{"compound": "tetragonal ZnSnO2", "space_group": "#129", "method": "PBEsol+D3(BJ)", "orientationally averaged effective hole mass (harmonic average) [m_0]": 0.642}
{"compound": "cubic W3Ni", "space_group": "#221", "method": "PET-OMat-S (machine-learned potential)", "softest optical mode frequency at q = 0 (negative if unstable) [1/cm]": 138.1}
{"compound": "monoclinic Ru2PdNiSi4", "space_group": "#6", "method": "SevenNet-0 (machine-learned potential)", "bulk modulus K [GPa]": 180}
{"compound": "BaIn4Si3", "space_group": "P4/mmm", "method": "revTPSS", "mean density of states in a window of roughly ±0.2 eV centred on EF [states/eV per atom]": 0.470}
{"compound": "monoclinic As4SeS", "space_group": "#7", "method": "DFT-PBEsol", "calculated band gap Eg [eV]": 0.0}
{"compound": "Sn2GeSiO8", "space_group": "Cmm2", "system": "-3.6% biaxial strain in the (010) plane", "method": "DFT-PBEsol", "mean atomic volume [Å^3/atom]": 10}
{"compound": "triclinic Li2ZnTiH8", "space_group": "#2", "system": "+3% strain along the [001] axis, no transverse cell relaxation", "method": "DFT-PBEsol", "remark": "doubtful", "electron effective mass m* [m_0]": 1.37}
{"compound": "MnFeP2Se6", "system": "isolated sheet, using the MnFeP2S6 cell parameters", "method": "DFT-PBEsol", "largest local spin magnetic moment μ_spin [Bohr magnetons]": 3.887}
{"compound": "orthorhombic ZrTaSi2", "space_group": "#59", "method": "PET-OMAD-S (machine-learned potential)", "mean atomic volume [Å^3/atom]": 17}
{"compound": "orthorhombic MnNiGe", "space_group": "Pnma", "system": "+3.6% uniaxial strain along [010], other dimensions held", "method": "DFT-PBE", "mean NN distance [Å]": 2.417, "shortest Mn–neighbor distance in the first coordination shell [Å]": 2.551, "longest Mn bond length in the first coordination shell [Å]": 3.218}
{"compound": "ThRh3", "space_group": "Pm-3m", "method": "r2SCAN+SOC", "formation energy per atom [eV per atom]": -0.7, "experiment": "formation enthalpy -321.7 kJ/mol (cubic, 298 K)"}
{"compound": "trigonal In2PAs", "space_group": "#156", "method": "GW (G0W0 from PBE)", "calculated direct band gap [eV]": 0.605}
{"compound": "orthorhombic Al4P3As", "space_group": "#38", "method": "GW (G0W0 from PBE)", "calculated band gap Eg [eV]": 2.1}
{"compound": "monoclinic SnSSe", "space_group": "#12", "method": "HSE06@PBE", "calculated band gap Eg [eV]": 1.5, "experiment": "SnSSe (alloy, P-3m1): band gap 1.59 eV (nanostructure, diffuse reflectance)"}
{"compound": "SnO", "space_group": "Cmc21", "method": "DFT (r2SCAN)", "remark": "doubtful: it includes the strain energy of another functional's geometry", "formation energy per atom [eV per atom]": -1.2, "experiment": "SnO (P4/nmm): formation enthalpy -285.8 kJ/mol, or -1.481 eV/atom (298 K)"}
{"compound": "demicheleite-(Br) (BiSBr)", "space_group": "Pnma", "system": "-3% biaxial strain in the (100) plane", "method": "PBE+D3(BJ)", "a [Å]": 8.359, "lattice constant b [Å]": 3.933, "length of lattice vector c [Å]": 9.438, "mass per unit volume [g/cc]": 6.871, "mean NN distance [Å]": 2.766, "shortest S–neighbor distance in the first coordination shell [Å]": 2.640, "experiment": "BiSBr (Pnma): a = 8.155, b = 4.064, c = 9.86 Å (powder X-ray diffraction, on the paper's own axes); unstrained BiSBr (Pnma): density 6.83 g/cm³ (298 K, X-ray)"}
{"compound": "CdI2", "system": "isolated sheet, biaxially strained in plane by +1.5%", "method": "PBEsol+D3", "conduction band minimum below the vacuum level [eV]": 3.6}
{"compound": "zinc-blende BN", "system": "P = 3 GPa", "method": "DFT (r2SCAN)", "remark": "without LO-TO splitting", "highest Γ-point phonon frequency [1/cm]": 1053, "experiment": "BN (zinc blende, F-43m) at ambient pressure: highest zone-centre phonon 1055 cm⁻¹ (UV Raman)"}
{"compound": "rhombohedral AgLi3Se2", "space_group": "#166", "method": "LAK", "electron effective mass m* [m_0]": 0.49}
{"compound": "hexagonal Cd4HgSe5", "space_group": "#186", "method": "DFT (LDA)", "total energy minus that of the P3m1 configuration in which 20% of pairs are unlike [meV per atom]": 0.164}
{"compound": "orthorhombic Cs2Au2Br5Cl", "space_group": "#42", "system": "biaxial ε∥ = -3%, (001) plane", "method": "PET-OMat-S (machine-learned potential)", "mean atomic volume [Å^3/atom]": 35}
{"compound": "hexagonal CO2", "space_group": "#180", "method": "DFT-PBE", "remark": "without LO-TO splitting", "highest Γ-point phonon frequency [1/cm]": 1204, "experiment": "CO2 (alpha-CO2 (cubic), Pa-3): highest zone-centre phonon 2344 cm⁻¹ (film, 65 K, infrared transmission spectroscopy)"}
{"compound": "tetragonal AlPO4", "space_group": "#82", "method": "DFT (LDA)", "remark": "without LO-TO splitting", "highest Γ-point phonon frequency [1/cm]": 1089}
{"compound": "MgHgCl4", "system": "isolated sheet", "method": "hybrid DFT (HSE06)", "conduction band minimum below the vacuum level [eV]": 4.8}